- tetragonal Ba$_2$HfTe$_4$ (space group I4/mmm), biaxially strained by +2.4% in the (001) plane: r²SCAN (remark: doubtful: so small a gap may close between the k-points) calculated bandgap energy 0.04 eV
- monoclinic Sc$_2$CoNbO$_6$ (space group C2/m): GGA-PBE atomic volume 12.2 Å^3/atom
- AuCu3-type YIn$_3$: r²SCAN bulk modulus B 60 GPa
- InAlCdO4 (space group R3m): SevenNet-0 (machine-learned potential) lowest zone-center optical phonon frequency (negative if imaginary) 66.54 cm-1
- CdMg3O4 (space group Pm): GGA-PBEsol formation energy per atom -2.27 eV per atom
- rhombohedral ScGaAl$_2$O$_6$ (space group R3): RPBE (remark: doubtful: it includes the strain energy of another functional's geometry) formation energy per atom -2.65 eV per atom
- trigonal GeZnO$_2$ (space group P3m1): SevenNet-l3i5 (machine-learned potential) (remark: doubtful: it relaxed to a cell whose proportions differ from the given one's by over 8%) atomic volume 14.9 Å^3/atom
- cubic molybdenum antimonide (space group Im$\bar{3}$m), ε = +1.5% along [111], all other strain components zero: GGA-PBEsol DOS near E$_F$ (about ±0.4 eV) 0.841 states/eV per atom, ΔE vs. the undeformed cell 3.067 meV atom⁻¹, uniaxial stress σ (positive in tension) 3.073 GPa
- MoCoNi (space group I4mm): LDA Fermi-level density of states 1.266 states/eV per atom, average Fermi velocity 2.784 10⁵ m/s, spin polarisation in the vicinity of the Fermi level -16.75 %, maximum local spin moment 0.616 μB
- orthorhombic BaHf2O6Sr (space group Cmmm): PBE+U (remark: doubtful) harmonic mean of the directional hole effective masses 1.245 m_0
- defect chalcopyrite zinc gallium selenide (space group I$\bar{4}$), biaxially strained by +3% in the (001) plane: PET-OMat-S+D3(BJ) (machine-learned potential) atomic volume 24.5 Å^3/atom
- rhombohedral AlIn$_2$GaO$_6$ (space group R3): GGA-PBE formation energy per atom -1.94 eV per atom
- MoCo2B4 (space group Immm), -2% uniaxial strain along [001]: GGA-PBE lattice constant a 3.039 Å, unit-cell parameter b 3.083 Å, unit-cell edge length c 12.19 Å, calculated density 7.477 g/cm3, average nearest-neighbor distance 1.921 Å, shortest B–neighbor distance in the first coordination shell 1.781 Å; vs experimental value: MoCo2B4 (Immm): a = 3.018, b = 3.079, c = 12.57 Å (diffraction, on the paper's own axes)
- rhombohedral ordered In$_{0.5}$Al$_{0.5}$P (space group R3m), using the GaAlP$_2$ cell parameters: GGA-PBEsol (remark: without LO-TO splitting) maximum zone-center phonon frequency (no LO-TO splitting) 484 cm-1
- tetragonal YSiGeNbO$_8$ (space group I$\bar{4}$m2): LDA calculated bandgap energy 3.02 eV
- hexagonal tungsten dioxide (space group P6$_3$/mmc): r²SCAN+rVV10 calculated smallest direct gap 1.602 eV
- orthorhombic B$_4$N$_3$Sb (space group Amm2): r²SCAN+rVV10 calculated density 2.839 g/cm3, average nearest-neighbor distance 1.533 Å, lattice constant a 2.642 Å, unit-cell edge length c 13.45 Å, ⟨d⟩ from the Sb site to its 3 NNs 2.320 Å
- SnSi3O8 (space group Immm): r²SCAN+D3(BJ) harmonic mean of the directional hole effective masses 1.340 m_0
- InGa2AlP4 (space group Cm): GGA-PBEsol calculated bandgap energy 1.08 eV
- wurtzite aluminum nitride: LDA atomic volume 10.2 Å^3/atom; vs experimental value: volume 10.43 Å³/atom (diffraction)
- tetragonal ordered Si$_{0.5}$Ge$_{0.5}$ (space group I$\bar{4}$m2): LDA formation energy per atom 0.30 eV per atom
- hexagonal YFe$_2$ (space group P6$_3$/mmc), non-spin-polarized: r²SCAN atomic volume 14.8 Å^3/atom
- rhombohedral lithium hexafluorophosphate (space group R$\bar{3}$): GGA-PBEsol lattice constant a 4.916 Å, unit-cell edge length c 12.67 Å, calculated density 2.854 g/cm3, average nearest-neighbor distance 1.677 Å; vs experimental value: a = 4.932, c = 12.658 Å (single crystal, single-crystal XRD), density 2.84 g/cm³
- Nb2Ta2CN3 (space group Cmmm): PET-MAD-S 1.6 (machine-learned potential) lowest zone-center optical phonon frequency (negative if imaginary) 79.78 cm-1